Calculated properties

O'3-NiNaO2, temperature: 300 by r²SCAN+U (remark: without scattering by spins) → lattice thermal conductivity along the most conductive direction at 300 K (BTE, r2SCAN+U) 29.65 W/m·K, average lattice thermal conductivity of the isotopically pure crystal at 300 K (BTE, r2SCAN+U) 17.33 W/m·K, κph,a (300 K, r2SCAN+U BTE) 13.12 W/m·K, κ_lat,b (300 K, BTE, r²SCAN+U) 29.65 W/m·K, κph ∥ c (300 K, BTE, r2SCAN with Hubbard U) 8.58 W/m·K
CuTi2O5 (C2/c), temperature: 300, grain: 1 by r²SCAN+U (remark: without scattering by spins) → lattice thermal conductivity along the most conductive direction at 300 K (BTE, r2SCAN+U) 6.70 W/m·K, average lattice thermal conductivity of the isotopically pure crystal at 300 K (BTE, r2SCAN+U) 5.45 W/m·K, κph,a (300 K, r2SCAN+U BTE) 5.07 W/m·K, κ_lat,b (300 K, BTE, r²SCAN+U) 4.84 W/m·K, κph ∥ c (300 K, BTE, r2SCAN with Hubbard U) 6.69 W/m·K
O3-CrLiO2, temperature: 300 by r²SCAN+U (remark: without scattering by spins) → lattice thermal conductivity along the most conductive direction at 300 K (BTE, r2SCAN+U) 20.34 W/m·K, average lattice thermal conductivity of the isotopically pure crystal at 300 K (BTE, r2SCAN+U) 15.59 W/m·K, κph,a (300 K, r2SCAN+U BTE) 20.34 W/m·K, κ_lat,b (300 K, BTE, r²SCAN+U) 20.34 W/m·K, κph ∥ c (300 K, BTE, r2SCAN with Hubbard U) 5.34 W/m·K
MnVO4 (Cmcm), temperature: 300 by r²SCAN+U (remark: without scattering by spins) → lattice thermal conductivity along the most conductive direction at 300 K (BTE, r2SCAN+U) 7.57 W/m·K, average lattice thermal conductivity of the isotopically pure crystal at 300 K (BTE, r2SCAN+U) 6.90 W/m·K, κph,a (300 K, r2SCAN+U BTE) 7.57 W/m·K, κ_lat,b (300 K, BTE, r²SCAN+U) 5.54 W/m·K, κph ∥ c (300 K, BTE, r2SCAN with Hubbard U) 7.56 W/m·K
NiAsO3 (P-1), temperature: 300 by r²SCAN+U (remark: without scattering by spins) → lattice thermal conductivity along the most conductive direction at 300 K (BTE, r2SCAN+U) 8.13 W/m·K, average lattice thermal conductivity of the isotopically pure crystal at 300 K (BTE, r2SCAN+U) 6.08 W/m·K, κph,a (300 K, r2SCAN+U BTE) 6.82 W/m·K, κ_lat,b (300 K, BTE, r²SCAN+U) 4.90 W/m·K, κph ∥ c (300 K, BTE, r2SCAN with Hubbard U) 6.76 W/m·K
CuGd3O6 (P-1), temperature: 300 by r²SCAN+U (remark: without scattering by spins) → lattice thermal conductivity along the most conductive direction at 300 K (BTE, r2SCAN+U) 3.92 W/m·K, average lattice thermal conductivity of the isotopically pure crystal at 300 K (BTE, r2SCAN+U) 3.57 W/m·K, κph,a (300 K, r2SCAN+U BTE) 3.80 W/m·K, κ_lat,b (300 K, BTE, r²SCAN+U) 3.82 W/m·K, κph ∥ c (300 K, BTE, r2SCAN with Hubbard U) 3.15 W/m·K
La2MgMnO6 (P21/c), temperature: 300, grain: 50 by r²SCAN+U (remark: without scattering by spins) → lattice thermal conductivity along the most conductive direction at 300 K (BTE, r2SCAN+U) 4.35 W/m·K, average lattice thermal conductivity of the isotopically pure crystal at 300 K (BTE, r2SCAN+U) 3.83 W/m·K, κph,a (300 K, r2SCAN+U BTE) 4.33 W/m·K, κ_lat,b (300 K, BTE, r²SCAN+U) 4.17 W/m·K, κph ∥ c (300 K, BTE, r2SCAN with Hubbard U) 2.94 W/m·K
rhombohedral BiFeO3 (R3c), temperature: 300 by r²SCAN+U (remark: without scattering by spins) → lattice thermal conductivity along the most conductive direction at 300 K (BTE, r2SCAN+U) 3.82 W/m·K, average lattice thermal conductivity of the isotopically pure crystal at 300 K (BTE, r2SCAN+U) 3.77 W/m·K, κph,a (300 K, r2SCAN+U BTE) 3.82 W/m·K, κ_lat,b (300 K, BTE, r²SCAN+U) 3.82 W/m·K, κph ∥ c (300 K, BTE, r2SCAN with Hubbard U) 3.67 W/m·K; vs experiment: thermal conductivity 2.17 W/(m K) (295 K, optothermal Raman thermometry)